Calculated properties

r2SCAN+rVV10 run on BiMoAs (space group Cmc2_1, No. 36) finished: mean density of states in a window of roughly ±0.2 eV centred on E_F = 0.503 states/eV per atom
PBEsol run on CuCdAu2Sc2 (space group I4/mmm, No. 139) (remark: without LO-TO splitting) finished: highest optical phonon frequency at Γ = 262 cm^-1
PET-OMat-S (machine-learned potential) run on Y2O2Se (space group P-3m1), +3.6% biaxial strain in the (0001) plane finished: cell volume per atom = 18.3 Å³ per atom
PET-OMAD-S (machine-learned potential) run on rhombohedral Al4C3 (space group R-3m), -1.5% biaxial strain in the (11-20) plane finished: cell volume per atom = 11.2 Å³ per atom [observed: unstrained Al4C3 (R-3m): volume = 11.42 Å³/atom (diffraction)]
r2SCAN run on RbBaSrO6Br (space group R3m), on the lattice of RbBaSrO6I (remark: doubtful: two programs disagree under PBEsol) finished: mean distance d_avg of the 6 nearest atoms from the Br site = 1.818 Å
MACE-MPA-0 (machine-learned potential) run on LaCuS2 (space group Pmma) finished: cell volume per atom = 25.1 Å³ per atom [observed: LaCuS2 (P21/c): volume = 20.86 Å³/atom (diffraction)]
r2SCAN run on Sn4MgSe5 (space group R-3m, No. 166), -1% biaxial strain in the (0001) plane finished: a-axis lattice constant = 4.143 Å, cell length c = 52.09 Å, ρ = 5.750 g/cm3, average nearest-neighbour interatomic distance = 2.931 Å, shortest Sn–X distance (X in the first shell) = 2.981 Å, distance from Sn to its farthest first-shell neighbor = 3.026 Å
HSE06 run on La2SbO2 (space group I4/mmm, No. 139) finished: cell volume per atom = 23.0 Å³ per atom